Computed values

formula  symmetry  system  functional  remark  result  expt.
2H-tin disulfide  -  -  MACE-MPA-0 (machine-learned potential)  doubtful: it includes the strain energy of another functional's geometry  E_f -0.4 eV per atom  formation enthalpy = -153.6 kJ/mol (hexagonal, 298.15 K)
ZnSnO3 (zinc metastannate)  C2/m  -  HSE06@PBE  -  calculated Eg 2.3 eV  ZnSnO3 (R-3): band gap = 3.7 eV (powder, optical absorption)
SnGe  Pmma  (001) surface, 12.5 Å film, hydrogen-capped  RPBE  -  calculated Eg 0.0 eV  -
Ga5Al3As8  P3m1  neutral vacant gallium site (Va_Ga) (site 3 of 5), 48-atom cell  GGA-PBEsol  doubtful: the moment doesn't fit the electron count, so bands are partly filled on this k-mesh  calculated E_gap (HOMO-LUMO) 0.000 eV  -
CdHgTe2  -  (11-20) film, about 9 Å thick ({110} on the underlying cubic axes)  BLYP  -  ionization potential 4.7 eV  -
PdPb2Sn2  P2/c  -  GGA-PBEsol  doubtful: it includes the strain energy of another functional's geometry  E_f -0.2 eV per atom  -
PdNiGe  Amm2  (010) surface plane, 16.6 Å film  r²SCAN  -  density of electronic states g(E) within roughly 0.2 eV on either side of the Fermi level 0.337 states/eV per atom  -
In3P2As  P3m1  -  SevenNet-l3i5 (machine-learned potential)  -  mean atomic volume 27 A^3/atom  -
MgSn  Pmmn  (100) surface plane, 8.9 Å film  DFT-LDA  -  density of electronic states g(E) within roughly 0.2 eV on either side of the Fermi level 0.456 states/eV per atom  -
cubic SbNa3  Fm-3m  (110) surface plane, 5.3 Å film  r²SCAN  -  surface formation energy 0.4 J/m²  -
PdNi3  Pmmn  (100) surface, 8.3 Å film  GGA-PBEsol  -  density of electronic states g(E) within roughly 0.2 eV on either side of the Fermi level 1.963 states/eV per atom; spin polarisation near the Fermi level -80.71 %; max. atomic spin moment ms 0.740 Bohr magnetons  -
Al4P2AsSb  P-42m  neutral As vacancy, 32-atom cell  GGA-PBE  -  mean outward NN displacement Δr around the defect -0.259 Å; maximum host-atom displacement 0.512 Å  -